When tetragonal rhodium zinc phosphide (Rh₄Zn₃P) [I4/mmm] is calculated with PBEsol+DMFT, the calculated band-gap energy is 0.00 eV.
We ran sX-LDA on tetragonal Ti₄IrAl₅ intermetallic [P4/mmm] and found that its calculated band-gap energy is 0.00 eV.
When rhombohedral ordered Cd₀.₅Hg₀.₅S [R3m] (+1.5% biaxial strain in the (10-10) plane, other dimensions held) is calculated with ωB97X, the calculated band-gap energy is 5.34 eV.
We ran PBEsol+DMFT on Fe2CoPt3 [Cmmm] (at 20 GPa) and found that its calculated band-gap energy is 0.00 eV.
We ran HLE17 on monoclinic ordered Zr₀.₅Ti₀.₅S₂ [P2/m] (-1.5% biaxial strain in the (100) plane) and found that its calculated band-gap energy is 0.48 eV.
When rhombohedral ordered CdS₀.₂Se₀.₂Te₀.₆ [R3m] is calculated with SCAN, the calculated band-gap energy is 0.43 eV.
When trigonal tantalum niobium carbide (Ta₅NbC₃) [P31m] (on the lattice of Hf5NbC3) is calculated with r2SCAN, the calculated band-gap energy is 0.00 eV.
When orthorhombic lutetium bismuth aluminum nitride (Lu₃Bi₃Al₂N) [Fmm2] is calculated with HSE06, the calculated band-gap energy is 0.00 eV.
When orthorhombic Nb₂AlSn₃ intermetallic [Fdd2] is calculated with r2SCAN+rVV10, the calculated band-gap energy is 0.00 eV.
When triclinic C₆H₁₄Cl₂N₂O₂Zn [P-1] is calculated with LDA, the calculated band-gap energy is 4.10 eV.
We ran SG4 on Li5HF4 [R-3m] (+3% biaxial strain in the (0001) plane) and found that its calculated band-gap energy is 4.98 eV.
We ran HSE06 on M-gadolinium tantalate and found that its calculated band-gap energy is 5.60 eV.
We ran r2SCAN+D3(BJ) on monoclinic HfZr₂S₃Te₃ [Cm] (+1.2% biaxial strain in the (001) plane) and found that its calculated band-gap energy is 0.00 eV.
When NiCo2Cu2Al [Imm2] (on the lattice of IrCo2Cu2Al) is calculated with HSE06, the calculated band-gap energy is 0.00 eV.
When monoclinic C₄H₅ClN₂O₄ [P2₁/c] is calculated with HSE06+D3, the calculated band-gap energy is 4.69 eV.
We ran HSE06 on cubic IrAg₇ intermetallic [Fm-3m] (at 9 GPa) and found that its calculated band-gap energy is 0.00 eV.
When trigonal SiC (silicon carbide) [P3m1] (+1% biaxial strain in the (11-20) plane) is calculated with evGW0@r2SCAN, the calculated band-gap energy is 2.66 eV. Experimentally, unstrained SiC (6H, P63mc) has a band gap of 3.0 eV (UV-Vis-NIR transmission).
When trigonal CoAgCu₂Al₆ intermetallic [P3m1] is calculated with HSE06, the calculated band-gap energy is 0.00 eV.
We ran GW (G0W0@HSE06) on Pb5ZnSe6 [C2/m] (+3% uniaxial strain along [001], other dimensions held) and found that its calculated band-gap energy is 1.06 eV.
We ran GW (G0W0@PBEsol) on triclinic C₁₄H₆Br₂O₂ [P-1] (at 6 GPa) and found that its calculated band-gap energy is 2.24 eV.
We ran TM on ZrTi2Zn3 [P4/mmm] and found that its calculated band-gap energy is 0.00 eV.
We ran PBEsol on hexagonal tantalum tungsten molybdenum nitride (TaW₄MoN₆) [P-6m2] (-1.5% biaxial strain in the (11-20) plane) and found that its calculated band-gap energy is 0.00 eV.
When tetragonal InGa₂BP₄ [P-42m] is calculated with PBEsol, the calculated band-gap energy is 0.61 eV.
When tetragonal Na₂LiSbSe₄ [I-4] is calculated with r2SCANh, the calculated band-gap energy is 2.15 eV.